Computed values

1. Pd2HgAg (C2/m, no. 12), (010) biaxial strain, ε = +2%: r2SCAN electronic DOS g(EF) 0.424 states/eV per atom, mean magnitude of the group velocity on the Fermi surface 6.896 10⁵ m/s, strain energy Es 7.548 meV/atom, average in-plane stress (σxx + σyy)/2 (tensile > 0) 3.578 GPa
2. brunogeierite (GeFe2O4): MACE-MPA-0 (machine-learned potential) mean atomic volume 11.3 A^3/atom [experimental value: volume = 10.63 Å³/atom (diffraction)]
3. SiSn (F-43m): PET-OMAD-S (machine-learned potential) energy difference ΔE with respect to the R3m phase -0.73 meV/atom
4. Hf2ZrCN (R3m, no. 160), (0001) biaxial strain, ε = -1.5%: SCAN DOS within ~0.2 eV of EF 0.682 states/eV per atom, strain energy Es 8.147 meV/atom, average in-plane stress (σxx + σyy)/2 (tensile > 0) -5.990 GPa
5. Hf6ReGa2 (P-62m): PET-OMat-S (machine-learned potential) Hill-averaged shear modulus GH 39.48 GPa, Hill Young's modulus EH 106.2 GPa, single-crystal elastic constant C11 159.1 GPa, single-crystal elastic constant C12 91.41 GPa, single-crystal elastic constant C13 100.7 GPa, single-crystal elastic constant C33 128.2 GPa
6. SnSiO4 (R-3m, no. 166): rigid-ion Morse (force field) bulk modulus B 98 GPa
7. cubic strontium hafnate, 3 GPa: PBE electron band mass 0.48 m₀
8. Sr4ScNbO8 (C2/m, no. 12), -0.5% axial strain in the [010] direction: PBE mean atomic volume 14.9 A^3/atom